Calculated properties

| Crystal | Space group | System | Method | Remark | Result | lab value |
|---|---|---|---|---|---|---|
| orthorhombic calcium metatantalate | - | - | DFT-r2SCAN | - | volume 12 Å³ per atom | volume 12.41 Å³/atom (diffraction) |
| RbInTe2 | I4/mcm | gap: HSE06, wavelength: 248, period: 100, width: 30, height: 150 | r²SCAN with the gap of HSE06, with independent particles | - | film's refractive index n at 248 nm 2.82; film's extinction coefficient k at 248 nm 1.29 | - |
| LiRhBi | P6$_3$/mmc | - | DFT-r2SCAN | - | volume 18 Å³ per atom | - |
| Rb$_2$CuScCl$_6$ | Fm-3m | - | r²SCAN+U+rVV10 | - | formation energy -2.1 eV per atom | - |
| PrRu4B4 | P42/n | - | DFT (LDA) | 4f moments left out | net magnetic moment 0.0 μB per atom | - |
| LaMnB4 | Cmmm | (111) surface | DFT-r2SCAN | - | work function 3.3 eV | - |
| Li$_2$MgMn$_3$GeAs$_2$ | P4/nmm | double counting: fixed, bands: r2scan, kelvin: 600, wavelength: 5000 | r²SCAN+DMFT at 600 K with no U on the anions and a fixed double counting | - | paramagnet's gap in DMFT's optics 0.0 eV; reflectance at 5000 nm by DMFT 68 %; absorption coefficient at 5000 nm by DMFT 13.8 per μm; weight of the conductivity under 0.5 eV by DMFT, as a share of the bands' 63 %; solar absorptance of a flat surface by DMFT 56 %; daylight transmittance of a metal's 10 nm film by DMFT 39 % | - |
| LiGe3As3 | C2/m | - | r²SCAN+rVV10 | - | density 4.24 g/cm³; energy above competing phases 32 meV/atom; cohesive energy 3.45 eV/atom | - |
| Si$_4$ON$_4$ | Pmc2$_1$ | - | DFT-r2SCAN | - | formation energy -1.4 eV per atom | - |
| Na$_9$RhSi$_6$O$_{18}$ | R3 | - | r²SCAN+rVV10 | - | formation energy -2.4 eV per atom | - |
| Ni2In-type calcium fluoride | P6$_3$/mmc | - | DFT-HSE06 | - | theoretical band gap 8.3 eV | CaF2 (Fm-3m): band gap 12.0 eV (approximate value) |
| gallium telluride (GaTe) | P-3m1 | temperature: 600, bands: hse06, carriers: holes, doping: 19 | strained cells' stresses (r²SCAN+rVV10) | - | longitudinal modulus, as AMSET was given it 47 GPa | - |
| PdBe$_4$Al | F-43m | spin-orbit: if heavy | DFT-r2SCAN | - | resistivity at 300 K of a square wire 8 nm wide in r2SCAN, with any correction for spin-orbit coupling 25.8 μΩ cm | - |
| Sn$_3$W$_2$O$_9$ | P6$_3$/m | - | DFT-r2SCAN | - | bulk modulus 21 GPa | - |
| La$_3$BiO$_4$ | P4/mmm | - | DFT-r2SCAN | - | ratio of the second-greatest to the greatest of the three principal plasma energies 0.71; share of sunlight that a flat surface absorbs 61 %; transmittance of daylight through a film 10 nm thick 91 %; plasmonic quality −ε1/ε2 at 633 nm 0.00; reflectance at 633 nm 36 %; mean ε2 of the transitions between bands from 800 to 2500 nm 6.4 | - |
| Y$_5$Ge$_6$(111) surface | Cmmm | - | DFT-r2SCAN | - | surface energy 0.9 J/m² | - |